Simulation summary

We ran PBE on Pb3S2Se (P-3m1, No. 164) (remark: without LO-TO splitting) and found that its top zone-centre optical mode is 220 1/cm.
We ran PBE on CdMgS2 (P3m1, No. 156) (-0.5% uniaxial strain along [1-100]) and found that its energy difference ΔE with respect to the unstrained lattice is 0.124 meV atom⁻¹ and its σ_uniaxial (tensile > 0) is -0.253 GPa.
We ran SevenNet-l3i5 (machine-learned potential) on Sn7Si9 (R3m) and found that its formation energy from the elements is 0.17 eV/atom.
We ran PET-OMat-S (machine-learned potential) on Hg2SeTe (R3m, No. 160) (on the lattice of Cd2SeTe) and found that its lowest zone-center optical phonon frequency (negative if imaginary) is 19.52 1/cm.
In experiments on Al2SiO5 (P-1), the volume is 9.17 Å³/atom (diffraction). We ran SevenNet-l3i5 (machine-learned potential) on Al2SiO5 (C2/c, No. 15) and found that its volume per atom is 8.7 Å³ per atom.
We ran PET-OMat-S (machine-learned potential) on Ru4Pd (P-3m1) and found that its lowest zone-center optical phonon frequency (negative if imaginary) is 41.46 1/cm.
When B2 ZnNi is calculated with MACE-MPA-0 (machine-learned potential) (remark: without LO-TO splitting), the top zone-centre optical mode is 214 1/cm.
We ran r2SCAN on MgCd2ZnTe4 (P3m1) and found that its volume per atom is 33.2 Å³ per atom.
When LiGaTe2 (P4/mmm) is calculated with MACE-MPA-0 (machine-learned potential), the volume per atom is 25.9 Å³ per atom.
We ran GLLB-SC on MoW3Te8 (Pmm2, No. 25) (remark: doubtful) and found that its electron effective mass m* is 0.46 m_0.
When W3GeSi5 (Fmm2) is calculated with PBE, the calculated bandgap is 0.00 eV.
We ran r2SCAN on Ti3Mo4 (C2/m) and found that its volume per atom is 15.9 Å³ per atom.
In experiments on unstrained SiC (alpha, wurtzite, P63mc), the electron mass is 0.6 m_e (300 K). We ran PBEsol on 2H-SiC (P63mc) (-1.5% uniaxial strain along [11-20]) and found that its electron effective mass m* is 0.35 m_0.
We ran PET-OMAD-S (machine-learned potential) on AlCoRuTa (P4mm, No. 99) (+1.5% biaxial strain in the (001) plane) and found that its volume per atom is 13.9 Å³ per atom.
We ran MACE-MPA-0 (machine-learned potential) on Ni2PrSb2 (I4/mmm, No. 139) (remark: not the ground state) and found that its formation energy from the elements is -0.61 eV/atom.
We ran HSE06 on MgH2 (Pa-3, No. 205) and found that its calculated E_g^dir is 4.339 eV.